Simulation summary

| crystal | space group | system | method | calculated smallest direct gap [eV] | measured |
|---|---|---|---|---|---|
| cubic strontium hafnate | Pm-3m, #221 | - | RPBE | 4.185 | SrHfO3 (Pnma): band gap = 6.1 eV (film, spectroscopic ellipsometry) |
| trigonal SiGe | P-3m1, #164 | -1.2% biaxial strain in the (0001) plane | HSE06 | 1.234 | - |